Calculated properties

crystal & space group & system & theory & remark & result & experiment \\
\hline
beta-NaFeO2-type magnesium silicon nitride & - & - & DFT-HSE06 & - & calculated E_gap 5.6 eV & band gap 5.6 eV (wurtzite-type superstructure, orthorhombic, powder, X-ray absorption and emission spectroscopy) \\
Be4Cd2Se3Te3 & #156 & (0001) in-plane biaxial strain of +0.8% & DFT-r2SCAN & - & calculated minimum direct band gap 0.990 eV & - \\
inverse spinel dimagnesium titanate & #74 & (001) in-plane biaxial strain of -1.5% & DFT-PBEsol & - & volume per atom 11 Å^3/atom & - \\
CH7N7O4 & #7 & - & rev-vdW-DF2 & doubtful & electron band mass 6.06 m₀ & - \\
CdGa7 & #225 & - & DFT (LDA) & - & N(E) within ~0.2 eV of EF 0.298 states/eV per atom & - \\
Zn4TeSSe2 & Cm & +1.2% uniaxial strain along [010] & DFT-PBEsol & - & volume per atom 23 Å^3/atom & - \\
ordered Ga0.625Al0.375As & #160 & - & DFT-r2SCAN & - & volume per atom 23 Å^3/atom & - \\
α2-trititanium aluminide & - & - & optB88-vdW & doubtful: it includes the strain energy of another functional's geometry & formation energy from the elements -0.3 eV atom⁻¹ & formation enthalpy -0.26222 eV/atom (from fcc Al and alpha-Ti) \\
SrSnS2 & Pmc21 & - & PET-OMAD-S (machine-learned potential) & - & lowest ω_opt(Γ) (< 0 if imaginary) 27.64 cm^-1 & - \\
C6H14Cl4CoAs2 & #14 & - & r²SCAN+D3(BJ) & - & mass per unit volume 2.302 g/cm³; mean NN distance 1.363 Å; cell length a 9.247 Å; unit-cell parameter b 7.394 Å; lattice parameter c 18.43 Å; lattice parameter β (conventional cell) 91.53 deg & - \\
CrLi2O4Sr & #121 & - & r²SCAN+SOC & - & largest atomic spin magnetic moment 1.813 Bohr magnetons; largest orbital moment magnitude on any atom 0.027 Bohr magnetons & - \\
BaAuCu2 & R-3m & - & PET-OMat-S (machine-learned potential) & - & elastic stiffness c44 8.75 GPa; VRH Poisson's ratio 0.377; polycrystalline longitudinal sound velocity 2.893 km/s; polycrystalline transverse sound velocity 1.286 km/s; Debye temperature from elastic constants 150.4 K & - \\
AsCdSbSn & #9 & uniaxial strain ∥ [001]: +2%, transverse dimensions constant & DFT-r2SCAN & - & strain energy 2.995 meV/atom; uniaxial tensile stress (negative in compression) 1.612 GPa & - \\
IrLa2O5 & #87 & 2.5 GPa & DFT-r2SCAN & - & (V − V0)/V0 -1.742 % & - \\
SnTe4Y4 & #12 & (100) in-plane biaxial strain of -0.75% & DFT-PBEsol & - & N(E) within ~0.2 eV of EF 0.171 states/eV per atom; strain energy 0.935 meV/atom; average in-plane stress (tensile positive) -0.553 GPa & - \\
C7Ge2Sn3 & #156 & - & mTASK & - & N(E) within ~0.4 eV of EF 0.037 states/eV per atom & - \\
Ga2O6PtSn & #146 & - & MACE-MPA-0 (machine-learned potential) & - & volume per atom 12 Å^3/atom & - \\
L10 NiPd & - & - & PET-OMat-S (machine-learned potential) & - & volume per atom 13 Å^3/atom & - \\
CdHg4S3Te2 & #44 & - & mBEEF & - & volume per atom 30 Å^3/atom & - \\
CGeSi & #119 & +3% (001) biaxial strain, out-of-plane dimension fixed & DFT-HSE06 & - & calculated minimum direct band gap 0.664 eV & - \\
ordered AlP0.4As0.6 & #44 & - & DFT-PBEsol & - & hole conductivity effective mass (directional harmonic mean) 0.395 m₀ & - \\
GeIn4Sb2Se & #121 & - & TPSS & doubtful: it includes the strain energy of another functional's geometry & formation energy from the elements -0.1 eV atom⁻¹ & - \\
HgPbS2 & P-4m2 & - & WC & doubtful & hole conductivity effective mass (directional harmonic mean) 1.014 m₀ & - \\
CCr2La2Si2 & #139 & 4 GPa & vdW-DF3-opt2 & - & N(E) within ~0.2 eV of EF 0.894 states/eV per atom & - \\